Calculated properties

cubic Ag$_{2}$AuGe (silver gold germanide) in F-43m
functional: PET-OMat-S (machine-learned potential)
volume: 18.2 Å³ per atom

defect chalcopyrite ZnGa2Se4 in I-4
functional: PET-OMAD-S (machine-learned potential)
volume: 23.5 Å³ per atom

tetragonal tantalum diarsenide in I4/mmm
functional: DFT-PBEsol
volume: 16.3 Å³ per atom

rocksalt magnesium oxide, +2% biaxial strain in the (111) plane
functional: rigid-ion Morse (force field)
volume: 9.8 Å³ per atom
measured: unstrained MgO (Fm-3m): volume = 9.34 Å³/atom (296 K, diffraction)

tetragonal Li$_{2}$SiN$_{2}$ in I4/mmm
functional: DFT-PBEsol
volume: 13.6 Å³ per atom

tetragonal Ga$_{2}$AlBN$_{4}$ in P-42m, +0.75% biaxial strain in the (001) plane
functional: DFT-PBEsol
volume: 9.7 Å³ per atom

rock-salt ScSb in Fm-3m
functional: revTPSS
volume: 24.9 Å³ per atom
measured: volume = 25.05 Å³/atom (diffraction)

fcc platinum
functional: MS2
volume: 14.9 Å³ per atom
measured: volume = 15.09 Å³/atom (diffraction)

Li2AgPb in F-43m
functional: WC
volume: 18.5 Å³ per atom
measured: volume = 18.61 Å³/atom (diffraction)

TaW2Nb in F-43m
functional: PET-OMAD-S (machine-learned potential)
volume: 16.5 Å³ per atom

rhombohedral intermetallic Li$_{5}$Cd$_{2}$ in R-3m
functional: DFT-PBEsol
volume: 17.7 Å³ per atom

zinc-blende AlAs in F-43m, at 2 GPa
functional: DFT-PBEsol
volume: 22.3 Å³ per atom
measured: AlAs (F-43m) at ambient pressure: volume = 22.67 Å³/atom (diffraction)